| crystal | symmetry | case | functional | remark | result | experiment |
|---|---|---|---|---|---|---|
| monoclinic indium aluminum selenide InAlSe3 | Cc | - | MGGAC | doubtful | hole eff. mass (directional harmonic avg.) 1.004 m₀ | - |
| cubic sodium lead iridium hydride NaPbIrH6 | F-43m | substitutional manganese impurity at the iridium site (Mn_Ir), 1 out of 4 | AM05 | - | substitutional energy 2.5 eV | - |
| hexagonal vanadium zinc aluminum carbide V4ZnAlC2 (11-20) surface | P-6m2 | 4.3 Å slab | r2SCAN+D3(BJ) | - | vacuum work function 4.1 eV | - |
| orthorhombic Br2 Cl2 Cu1 Rb2 (001) surface | Cmce | 10.7 Å slab | DFT-PBEsol | - | net magnetization 0.1 μ_B/atom | - |
| orthorhombic C1 Ge1 Y3 | Cmcm | neutral nitrogen in an interstitial position (N_i), 30-atom simulation cell | DFT-r2SCAN | - | maximum host-atom displacement Δr_max 0.118 Å | - |
| hexagonal C1 Mo1 N1 Nb1 | P-6m2 | - | DFT-PBEsol | - | D(E) averaged from about 0.4 eV below to about 0.4 eV above E_F 0.343 states/eV per atom | - |
| orthorhombic N3 Si2 Ti5 | Immm | - | DFT-PBEsol | - | average volume per atom 12 Å³/atom | - |
| triclinic Bi2S3 (bismuth sulfide) | P-1 | neutral sulfur-site vacancy (V_S) (6-fold site), 30-atom simulation cell | DFT-HSE06 | - | calculated maximum gap around the Fermi energy 0.241 eV; calculated HOMO-LUMO gap 0.135 eV | Bi2S3 (Pnma): optical gap 1.26 eV (at room temperature, by diffuse reflectance, on a powder) |
| La6In2N | Fm-3m | (111) surface, 5.8 Å film | DFT-HSE06 | doubtful: it includes the strain energy of another functional's geometry | specific surface energy 0.8 J/m2 | - |
| tetragonal Ag14InSn intermetallic | P4/mmm | neutral oxygen in an interstitial position (O_i), 32-atom simulation cell | DFT-r2SCAN | - | maximum host-atom displacement Δr_max 0.247 Å | - |
| Rb2CdZn2O4 | C2/m | (110) surface, 13.1 Å film | r2SCAN+D4 | - | valence band maximum below the vacuum level 4.2 eV | - |
| monoclinic Mg5Ag6Cd intermetallic | C2/m | - | PET-OMat-S (machine-learned potential) | - | average volume per atom 19 Å³/atom | - |